Computed values

Ba$_2$O$_{12}$Sc$_4$TiZr (No. 6) | HSE03 | calculated VBM–CBM gap 3.88 eV
Sc$_4$Se$_3$Te$_3$ (No. 5), +1.2% shear strain between [010] and [001] | PW91 | calculated VBM–CBM gap 0.69 eV
vanadyl phosphate (VPO$_5$) (No. 12) | HSE03 | calculated VBM–CBM gap 3.04 eV
Ga$_4$S$_2$SeTe, 2D sheet | B3LYP+D3(BJ)-ATM | calculated VBM–CBM gap 2.57 eV
Ge$_2$In$_2$S$_5$, 2D sheet | HSE06 | calculated VBM–CBM gap 1.14 eV
AlInPSb (No. 25), +1% biaxial strain in the (001) plane | HSE06 | calculated VBM–CBM gap 0.75 eV
LiCu3Al4O8 (C2) | PBE0 | calculated VBM–CBM gap 3.57 eV
lithium indium tungstate (LiInW$_2$O$_8$) (No. 15), +1.5% shear strain between [100] and [010] | PBEsol | calculated VBM–CBM gap 3.08 eV
silver sulfide (Ag$_2$S) (No. 224) | PBE+D3 (remark: doubtful) | calculated VBM–CBM gap 1.63 eV [expt.: Ag2S (α): band gap = 0.9 eV (bulk, approximate)]
Bi2Al4O9 (Pbam), +2% biaxial strain in the (001) plane, other dimensions held | PBE | calculated VBM–CBM gap 2.62 eV
Al$_2$GaInN$_4$ (No. 111), +1% biaxial strain in the (001) plane | PBE0 | calculated VBM–CBM gap 3.80 eV
GeS, sheet, on the lattice of SnS | HSE06@PBE | calculated VBM–CBM gap 2.17 eV
PtS$_4$Zr (No. 12) | HSE06@PBE | calculated VBM–CBM gap 1.61 eV
rutile HfO2 (P42/mnm), +0.8% biaxial strain in the (001) plane | rSCAN | calculated VBM–CBM gap 4.47 eV [expt.: unstrained HfO2 (P21/c): band gap = 5.9 eV]
Be$_4$CdS$_5$ (No. 160) | PBEsol | calculated VBM–CBM gap 1.85 eV
monoclinic ordered PbS0.25Se0.25Te0.5 (#6), under 0.5 GPa | HSE06 | calculated VBM–CBM gap 0.88 eV
O$_6$RuSr$_2$Ti (No. 87) | r²SCAN | calculated VBM–CBM gap 0.00 eV
stishovite (silica) | RPBE | calculated VBM–CBM gap 4.84 eV [expt.: optical gap = 8.75 eV (single crystal, 290 K, optical absorption threshold)]
Ge$_2$SSe (No. 31), -1.2% biaxial strain in the (010) plane | LDA (remark: doubtful: the gap is so narrow that the bands may be crossed or inverted) | calculated VBM–CBM gap 0.11 eV [expt.: unstrained Ge2SSe (alloy, Pnma): band gap = 1.38 eV (polarised absorption and photoreflectance)]
GeO$_4$Si (No. 109), +2% uniaxial strain along [001], other dimensions held | HSE06@PBE | calculated VBM–CBM gap 4.61 eV
Cd2SSe (P3m1) | GW (G0W0@PBE) | calculated VBM–CBM gap 1.36 eV
PbSi5C6 (P3m1) | PBE | calculated VBM–CBM gap 0.17 eV
AgO$_2$Y (No. 166) | PBE | calculated VBM–CBM gap 1.11 eV
Ge$_2$HfO$_8$Ti (No. 12), +2% biaxial strain in the (010) plane, other dimensions held | GLLB-SC | calculated VBM–CBM gap 3.40 eV
SSe$_3$Ti$_2$, 2D sheet | LDA | calculated VBM–CBM gap 0.00 eV
O'3-sodium nickel oxide | HSE06 (remark: not the ground state) | calculated VBM–CBM gap 2.23 eV
MoReSe$_8$W$_2$ (No. 156), -2% uniaxial strain along [1-100] | PBE+D3(BJ) | calculated VBM–CBM gap 0.00 eV
C$_5$MoNb$_2$Ta$_2$ (No. 166) | LDA | calculated VBM–CBM gap 0.00 eV
TlSbO2 (P4mm) | HSE06@PBE | calculated VBM–CBM gap 1.72 eV
Ge$_2$O$_5$Sb$_2$ (No. 164) | PBEsol | calculated VBM–CBM gap 0.00 eV
Ge2Ga2Te5 (P-3m1), +2.4% biaxial strain in the (0001) plane | BLYP | calculated VBM–CBM gap 0.00 eV
Na$_2$S$_6$TeV$_3$ (No. 189) | vdW-DF-cx | calculated VBM–CBM gap 0.00 eV